Simulation summary

PBE gives Pb2SeTe [P2/m] (P2/m order) a V/N of 33 Å³/atom. rev-vdW-DF2 gives GeS [R3m] a V/N of 20 Å³/atom. Experiment gives GeS (Pnma) a volume of 20.48 Å³/atom (diffraction). SevenNet-0 (machine-learned potential) predicts that In2GaAlO6 [Cm] has a V/N of 12 Å³/atom. PBE predicts that ZrMoN2 [P-3m1] (+2% biaxial strain in the (11-20) plane) has a theoretical bandgap of 0.0 eV. PW91 gives Mn3RhN [Pm-3m] (remark: doubtful) a density of states within about 0.2 eV of the Fermi energy of 1.290 states/eV per atom. r²SCAN predicts that ferroelectric lithium tantalate [R3c] (+1.5% uniaxial strain along [11-20]) has a softest optical mode frequency at q = 0 (negative if unstable) of 141.4 cm^-1. r²SCAN predicts that delafossite silver chromite has a largest atomic spin magnetic moment of 2.888 Bohr magnetons. EAM (force field) gives CoPtNi2 [P2/m] an incompressibility of 201 GPa.